First-principles data

* Ca4Po3Te in Pm-3m, No. 221, +3.6% biaxial (001) strain at constant perpendicular cell length: r2SCAN meta-GGA theoretical VBM–CBM gap 1.98 eV
* ZnIr2Te4 in Fd-3m, No. 227: rMGGAC theoretical VBM–CBM gap 1.04 eV
* Si2ClF5 in I4mm, No. 107: HSE06 hybrid DFT theoretical VBM–CBM gap 5.40 eV
* CuGeBi in F-43m, No. 216: TASK theoretical VBM–CBM gap 0.00 eV
* CuSiO3 in Pmma, No. 51, (001) plane strained biaxially by +1%: PBEsol+DMFT (remark: not the ground state) theoretical VBM–CBM gap 3.79 eV; vs measured: unstrained CuSiO3 (dehydrated dioptase, R-3): band gap 3.52 eV (powder, 300 K, UV-VIS reflectance)
* NaRhTe2 in R-3m, No. 166: SCAN theoretical VBM–CBM gap 0.36 eV
* Al2BP3 in I-4m2, No. 119, shear strain of +4.5% between the [110] and [001] directions: HSE06 hybrid DFT theoretical VBM–CBM gap 1.56 eV
* GeO2 in Pna21, No. 33: GGA-PBEsol theoretical VBM–CBM gap 3.59 eV; vs measured: GeO2 (rutile, P42/mnm): band gap 4.68 eV
* NiCuTe in F-43m, No. 216, (001) plane strained biaxially by -3%: HSE06 hybrid DFT theoretical VBM–CBM gap 0.00 eV
* TiWB in Cmcm, No. 63: PBEsol+DMFT theoretical VBM–CBM gap 0.00 eV
* Rb2TlKH4 in Cmmm, No. 65, at the lattice parameters of CsRb2KH4: rev-vdW-DF2 theoretical VBM–CBM gap 1.12 eV
* TiSe in P63/mmc, No. 194: HSE06 hybrid DFT theoretical VBM–CBM gap 0.00 eV
* TaPd2P2 in P-3m1, No. 164, at the lattice parameters of ZrPd2P2: GGA-PBEsol theoretical VBM–CBM gap 0.00 eV
* HfSnSe2Te2 in P-3m1, No. 164: HSE06 hybrid DFT theoretical VBM–CBM gap 0.00 eV
* pyrochlore Ca2Ta2O7, pressure: 2.5 GPa: r2SCANh theoretical VBM–CBM gap 3.57 eV
* wolframite InTaO4 in P2/c, No. 13, shear strain of +2.25% between the [100] and [010] directions: AM05 theoretical VBM–CBM gap 3.44 eV
* MgCd3S4 in P-43m, No. 215, -2.4% biaxial (001) strain at constant perpendicular cell length: HSE06 hybrid DFT theoretical VBM–CBM gap 2.77 eV
* BiAlO3 in Cm, No. 8, at the lattice parameters of BiGaO3: r2SCANh+SOC theoretical VBM–CBM gap 3.33 eV
* SrAl2O4 in Pnma, No. 62, pressure: 5 GPa: vdW-DF3-opt1 theoretical VBM–CBM gap 4.60 eV; vs measured: SrAl2O4 (P21) at ambient pressure: optical gap 6.5 eV (onset of fundamental absorption in VUV spectra)
* As5P3 in P3m1, +1% uniaxial strain along [11-20]: rVV10 theoretical VBM–CBM gap 0.00 eV
* Ba2SrCaTe4 in P2/m: DD-r2SCANH theoretical VBM–CBM gap 2.82 eV
* zinc-blende AlAs in F-43m: RS-DDH theoretical VBM–CBM gap 2.12 eV; vs measured: band gap 2.2 eV (zinc blende, 300 K)
* LaN2 in I4/mmm, No. 139: r2SCAN meta-GGA theoretical VBM–CBM gap 0.00 eV
* BaSrCu4 in P6/mmm, No. 191: r2SCAN meta-GGA theoretical VBM–CBM gap 0.00 eV
* Cs2MgPbSe4 in I-42m, No. 121: TASK theoretical VBM–CBM gap 1.81 eV
* Rb2O in P-3m1, No. 164: WC theoretical VBM–CBM gap 0.31 eV
* MgCd4O5 in I4/m, No. 87: HSE06 hybrid DFT theoretical VBM–CBM gap 1.34 eV
* CdZn3Se2Te2 in Pm, No. 6, -3.6% biaxial (010) strain at constant perpendicular cell length: r2SCAN meta-GGA theoretical VBM–CBM gap 1.19 eV
* Y2In2GaN5 in R-3m, No. 166: HISS theoretical VBM–CBM gap 3.24 eV
* SnPt2S4Se2 in P3m1, +3% uniaxial strain along [1-100], other dimensions held: rVV10 (remark: doubtful: the gap is so narrow that the bands may be crossed or inverted) theoretical VBM–CBM gap 0.12 eV
* LiLaTe2 in R-3m: B3PW91 theoretical VBM–CBM gap 2.10 eV
* AlBNP in Pmc21, No. 26, +3% biaxial (100) strain at constant perpendicular cell length: evGW0@r2SCAN theoretical VBM–CBM gap 1.77 eV